Calculated properties

[HSE06+D3(BJ)] AtCl3 (Cmc2_1, no. 36) (remark: doubtful: it relaxed to a cell whose proportions differ from the given one's by over 8%): calculated band gap = 2.32 eV
[HISS] K2SnSeTe (P-1): calculated widest gap near the Fermi level = 1.412 eV, calculated gap between filled and empty levels = 1.412 eV
[HISS] Mg5Rh6Sn (Cmmm), (010) surface, 6.6 Å film (remark: doubtful: it includes the strain energy of another functional's geometry): surface energy = 1.79 J/m2
[DFT-PBEsol] AgCuAu2Sn2 (C2/m, no. 12): lattice constant a = 5.799 Å, lattice constant b = 13.35 Å, lattice constant c = 5.827 Å
[hybrid DFT (HSE06)] InGa2P3 (Pmn2_1, no. 31), Ge_P center (next to 1 Ga and 3 In), 1 out of 12 (remark: doubtful: it includes the strain energy of another functional's geometry): substitution energy = 1.82 eV
[DFT-PBEsol] ScNi7 (P-6m2, no. 187), neutral Vac_Ni center (site 2 of 3), periodic cell with 24 atoms: mean outward shift of the defect site's first shell of neighbours = -0.020 Å, largest shift of a host atom = 0.276 Å
[DFT (LDA)] Ga2Al2NP3 (R3m, no. 160), (11-20) slab, 7.3 Å thick layer (remark: doubtful: it includes the strain energy of another functional's geometry): surface energy = 0.71 J/m2
[DFT-PBEsol] MnRhAs (P63mc): density of states within about 0.4 eV of the Fermi level = 0.541 states/eV per atom, spin polarisation near the Fermi level = -9.25 %, largest spin moment on one atom = 3.441 μB [experimental value: MnRhAs (P-62m): ordered moment = 3.55 μB (for Mn, roughly, at 6 K, by neutron diffraction)]
[hybrid DFT (HSE06)] cubic K2LiAlH6: calculated widest gap near the Fermi level = 3.528 eV, calculated gap between filled and empty levels = 3.528 eV
[PBEsol+D3(BJ)] CaZn2TeO6 (R3, no. 146): electron effective mass = 0.30 m_e
[DFT (r2SCAN)] HfTe (P-6m2, no. 187): volume = 23.4 Å³/atom
[hybrid DFT (HSE06)] Hf2NbAl (Cmcm), neutral Nb-on-Hf antisite, 32-atom cell: density of states within about 0.4 eV of the Fermi level = 0.692 states/eV per atom
[DFT-PBEsol] Au2Ag3Cu2 (Cmmm, no. 65): elastic Debye temperature = 238.3 K
[DFT (r2SCAN)] InGa4As5 (I-4m2, no. 119): electron effective mass = 0.04 m_e
[MS1] Ga3AlAs3Sb (R3m), P substituting for As (site 2 of 3), 1 in 12 (remark: doubtful: the cell isn't fully relaxed): substitution energy = 0.01 eV
[hybrid DFT (HSE06)] BaMgAu, (101) film, about 12 Å thick (on the ordered crystal's own axes), with Cu for the outermost Au: calculated band gap = 0.00 eV